compound	symmetry	case	functional	remark	computed band gap [eV]	expt.
Sc2OsIr	Fm-3m	-	DFT-PBEsol	-	0.00	-
GaTaO3	R-3, rhombohedral	-	hybrid DFT (HSE06)	-	2.09	-
Sc15In32SbO72	P3, trigonal	-	DFT (r2SCAN)	-	1.20	-
ZrAsSe	Immm, orthorhombic	-	hybrid DFT (HSE06)	-	0.00	-
Sc6RuTe2	P-62m	-	DFT (r2SCAN)	-	0.00	-
Na2BaSnS4	I-42m	-	hybrid DFT (HSE06)	-	3.63	Na2BaSnS4 (I-42d): band gap 3.27 eV (powder)
LaIrSiN	P4/nmm, tetragonal	-	DFT (r2SCAN)	-	0.00	-
Ba6ZrO8	Fm-3m, cubic	-	hybrid DFT (HSE06)	-	4.02	-
SnGe4O9	C2	-	hybrid DFT (HSE06)	-	4.72	-
Ho3GeSe2	Immm, orthorhombic	spin-restricted	r²SCAN+rVV10	4f levels left out	0.00	-
Ag16Cd7TcSi8O32	P1, triclinic	-	HSEsol	-	0.62	-
CdGa2SnO6	R3	-	hybrid DFT (HSE06)	-	3.18	-
ZnMnS2	P3m1, trigonal	-	hybrid DFT (HSE06)	-	3.33	-
Ba2Bi2O5	P21/c, monoclinic	-	an optimally tuned hybrid with spin-orbit coupling	-	3.18	-
Sr16Nb8PO24N7	P2/m, monoclinic	-	hybrid DFT (HSE06)	-	0.80	-
Dy6WO12	R-3, rhombohedral	-	hybrid DFT (HSE06)	4f levels left out	4.46	-
CuAlTeSe	Cc	-	hybrid DFT (HSE06)	-	2.22	-
MgAg3Al	P4/mmm, tetragonal	-	DFT (r2SCAN)	-	0.00	-
BiSiSe3	P-31m, trigonal	-	HSE06+D3	-	0.92	-
ordered InSb0.75P0.25	Pmm2, orthorhombic	-	r²SCAN+rVV10	-	0.00	-
ordered Mg0.5Zn0.5Se	Pmn21, orthorhombic	-	DD-RSH-CAM with spin-orbit coupling	-	3.67	-
Cs8Mg4MoO4(SeO4)7·24H2O	P1, triclinic	-	hybrid DFT (HSE06)	-	6.24	-
Pr2Sn2O7	Fd-3m, cubic	-	hybrid DFT (HSE06)	4f levels left out	4.39	-
Gd2GeO5	P21/c, monoclinic	-	hybrid DFT (HSE06)	-	5.63	-
LiAgTiF6	P-31c, trigonal	-	DD-r²SCANH with spin-orbit coupling	-	6.43	-
NaV3O8	P21/m	-	hybrid DFT (HSE06)	-	3.00	-
Cu3Mn(IO3)6	P-1, triclinic	-	hybrid DFT (HSE06)	-	0.00	-
Tb2SeF4	R-3m, rhombohedral	-	hybrid DFT (HSE06)	4f levels left out	4.33	-
Ba3Hf2O7	I4/mmm	-	hybrid DFT (HSE06)	-	5.21	-
Bi2MgS4	R-3m, rhombohedral	-	HSE06+D3	-	1.63	-
Au2In2TeS3	C2, monoclinic	-	hybrid DFT (HSE06)	-	1.71	-
CrTi7O8(SO4)8	P1, triclinic	-	DFT (r2SCAN)	-	0.69	-